Task: estimate the DFT-PBEsol result for MnZr6Te2 [P-62m, hexagonal].
Answer: net moment 0.16 μB per atom

Task: estimate the DFT-PBE result for the (11-20) facet of CuPtCo [P3m1, trigonal] (4.0 Å thick film).
Answer: net moment 0.77 μB per atom

Task: estimate the DFT-PBEsol result for a thin (0001)-oriented layer of Al3Cu2 (roughly 10 Å in thickness, outermost Al sites occupied by Co).
Answer: net moment 0.32 μB per atom

Q: What does DFT-PBE give for Gd8O8SeS3 [P-3m1, trigonal]?
A: The net moment is 2.80 μB per atom.

Task: estimate the PBE+D3(BJ) result for a nanosheet of YGdBr6 [C2, monoclinic] (1L nanosheet).
Answer: net moment 0.88 μB per atom

Q: What does revPBE give for MnCs2HF5 [I4mm, tetragonal]?
A: The net moment is 0.33 μB per atom.

Task: estimate the DFT-PBE result for the (001) facet of cerium monosilicide (CeSi) [Pnma, orthorhombic] (5.9 Å thick film).
Answer: net moment 0.61 μB per atom

Q: What does DFT-PBE give for the (110) facet of NiCoFe [I4mm, tetragonal] (8.7 Å thick film)?
A: The net moment is 1.70 μB per atom.

Q: What does DFT (LDA) give for a sheet of SnGeCr2Te6?
A: The net moment is 0.60 μB per atom.

Q: What does PBE+U give for spinel GeFe2O4?
A: The net moment is 1.14 μB per atom.

Task: estimate the DFT-PBE result for the (001) surface of IrCo4 [C2/m] (16.1 Å film).
Answer: net moment 1.46 μB per atom

Task: estimate the DFT-PBEsol result for the (100) facet of yttrium orthochromite (YCrO3) [Pnma, orthorhombic] (11.0 Å thick film) (remark: not the ground state).
Answer: net moment 0.60 μB per atom

Q: What does DFT-PBEsol give for the (110) facet of CoBe [Pm-3m, cubic] (11.0 Å thick film)?
A: The net moment is 0.26 μB per atom.

Task: estimate the DFT-PBE result for the (101) facet of dicobalt boride (Co2B) [I4/mcm, tetragonal] (8.1 Å thick film).
Answer: net moment 0.72 μB per atom

Q: What does DFT (LDA) give for a nanosheet of Fe2PCl [P4mm, tetragonal] (1L nanosheet)?
A: The net moment is 1.25 μB per atom.

Task: estimate the DFT-PBE result for Ni2CoFe [Pmmm, orthorhombic].
Answer: net moment 1.37 μB per atom

Task: estimate the DFT (LDA) result for Heusler SnMnNi2 [Fm-3m, cubic].
Answer: net moment 0.94 μB per atom
As measured, it has a saturation moment per atom of 1 μB (L2_1 Heusler, 3 K, SQUID M(H) extrapolated from 7 T).

Q: What does PBE+D3(BJ) give for a nanosheet of MgP2TiS6 [C2, monoclinic] (2-layer stack) (remark: not the ground state)?
A: The net moment is 0.18 μB per atom.

Q: What does DFT-PBE give for the (10-10) facet of PtNi [R-3m, rhombohedral] (5.5 Å thick film)?
A: The net moment is 0.60 μB per atom.

Task: estimate the DFT-PBE result for a thin (110)-oriented layer of wolfram (W) (roughly 11 Å in thickness, outermost W sites occupied by Fe).
Answer: net moment 0.95 μB per atom

Q: What does DFT-PBEsol give for hexagonal close-packed nickel?
A: The net moment is 0.61 μB per atom.
Experimentally, Ni (fcc, Fm-3m) has a saturation moment per atom of 0.61 μB.

Q: What does DFT-PBE give for the (010) facet of VHfO4 [Cmmm, orthorhombic] (13.3 Å thick film) (remark: doubtful)?
A: The net moment is 0.17 μB per atom.

Task: estimate the optB86b-vdW result for a sheet of AlVSe4 [P2/m] (2 layers).
Answer: net moment 0.02 μB per atom

Task: estimate the DFT-PBE result for the (110) facet of B2 iron monoaluminide (6.0 Å thick film).
Answer: net moment 0.83 μB per atom